PBEsol run on HfMo2N3 (#194) (remark: doubtful: it includes the strain energy of another functional's geometry) finished: energy relative to the P-3m1 ordering = -4.072 meV per atom
r2SCAN run on Ta4Co6RhCu (#8), P = 4.5 GPa finished: net magnetization = 0.7 μB per atom
CHGNet 0.3.0 (machine-learned potential) run on HfVTiO6 (#156), P = 5 GPa finished: atomic volume = 10 Å³/atom
LDA run on Pb2BiTaO6 (#87) finished: electron effective mass = 0.38 m0
PBE+D3(BJ) run on In3GaTe2Se2 (#156), uniaxial strain ∥ [1-100]: -1.5% finished: lattice parameter a = 4.078 Å, cell length c = 16.88 Å, mass per unit volume = 5.598 g/cm³, ⟨dNN⟩ = 2.692 Å, minimum first-shell coordination distance d_min of Ga = 2.623 Å, longest Ga–neighbour distance in the first coordination sphere = 2.689 Å
rSCAN run on wurtzite MgO (P63mc) finished: atomic volume = 12 Å³/atom; vs measured: MgO (Fm-3m): volume 9.28 Å³/atom (77 K, diffraction)
LDA run on Bi3SbTe6, 2D sheet, biaxially strained in plane by +0.8% finished: E_strained − E_unstrained = 1.036 meV per atom, average in-plane stress (tensile positive) = 0.630 N/m
LDA run on MgHg2N2 (P-3m1) (remark: doubtful: it includes the strain energy of another functional's geometry) finished: formation energy from the elements = 0.4 eV per atom